strontium barium zirconium oxide (SrBaZr2O6) (space group No. 38); vdW-DF-cx (remark: doubtful); hole mass (harmonic mean over directions) 1.219 m_e
lead hafnium tin oxide (Pb2HfSnO6) (space group No. 107); DFT (PBEsol); hole mass (harmonic mean over directions) 0.659 m_e
Mo3WTe8 (space group Imm2), +1% biaxial strain in the (010) plane; rev-vdW-DF2; hole mass (harmonic mean over directions) 1.379 m_e; energy relative to the unstrained cell 2.233 meV/atom; mean in-plane stress, positive in tension 1.459 GPa
BaPbHf2O6 (space group P4/mmm), +6.75% shear strain between [110] and [001]; DFT (PBEsol) (remark: doubtful); hole mass (harmonic mean over directions) 1.481 m_e
YInAl2O6 (space group R32); AM05; hole mass (harmonic mean over directions) 0.747 m_e
indium gallium aluminum phosphide (InGa3Al2P6) (space group No. 146); DFT (PBEsol); hole mass (harmonic mean over directions) 0.297 m_e; shear modulus (Hill average) 45.00 GPa; Young's modulus (Hill average) 114.0 GPa; elastic constant C11 146.4 GPa; elastic constant C12 54.13 GPa
cadmium zinc selenide (Cd3ZnSe4) (space group No. 156), -1.5% biaxial strain in the (0001) plane; DFT (PBE); hole mass (harmonic mean over directions) 0.213 m_e; energy relative to the unstrained cell 3.178 meV/atom; mean in-plane stress, positive in tension -1.236 GPa
GaAlBN3 (space group No. 8), at 8 GPa; rev-vdW-DF2 (remark: doubtful); hole mass (harmonic mean over directions) 0.876 m_e
stishovite (silicon dioxide) (space group No. 136), at 8 GPa; BLYP+D3; hole mass (harmonic mean over directions) 1.293 m_e; shear modulus (Hill average) 204.0 GPa; Young's modulus (Hill average) 499.0 GPa; elastic constant C11 413.5 GPa; elastic constant C12 231.7 GPa; vs experimental value: SiO2 (stishovite (rutile structure), P42/mnm) at ambient pressure: shear modulus = 220 GPa (298 K, isotropic average), C11 = 453 GPa (298 K), C12 = 211 GPa (298 K); SiO2 (stishovite, P42/mnm) at ambient pressure: Young's modulus = 536.2 GPa
MgHgIn4S8 (space group F-43m), +3% biaxial strain in the (110) plane; GLLB-SC; hole mass (harmonic mean over directions) 1.050 m_e
Ag2H6SeSO10 (space group P1); vdW-DF-C09 (remark: doubtful); hole mass (harmonic mean over directions) 3.660 m_e
tungsten chromium oxide (WCrO6) (space group No. 35), on the lattice of WMoO6; DFT (PBE) (remark: doubtful); hole mass (harmonic mean over directions) 2.521 m_e
PbBi2TiO6 (space group R3), +2% biaxial strain in the (0001) plane, other dimensions held; DFT (PBEsol) (remark: doubtful); hole mass (harmonic mean over directions) 1.000 m_e
Ga2BP3 (space group No. 44), -1.5% biaxial strain in the (001) plane; RPBE; hole mass (harmonic mean over directions) 0.252 m_e
YSc5In2N8 (space group R3m), +1.5% uniaxial strain along [11-20]; DFT (PBE); hole mass (harmonic mean over directions) 0.441 m_e; energy relative to the unstrained cell 2.618 meV/atom; uniaxial stress, positive in tension 4.491 GPa
copper manganese oxide (CuMnO2) (space group No. 2), at 4.5 GPa; r2SCAN meta-GGA; hole mass (harmonic mean over directions) 2.077 m_e; largest spin moment on one atom 3.672 μB; vs experimental value: CuMnO2 (triclinic low-temperature crednerite (C-1 setting), P-1) at ambient pressure: ordered moment = 3.03 μB (for Mn, 4 K, neutron powder diffraction)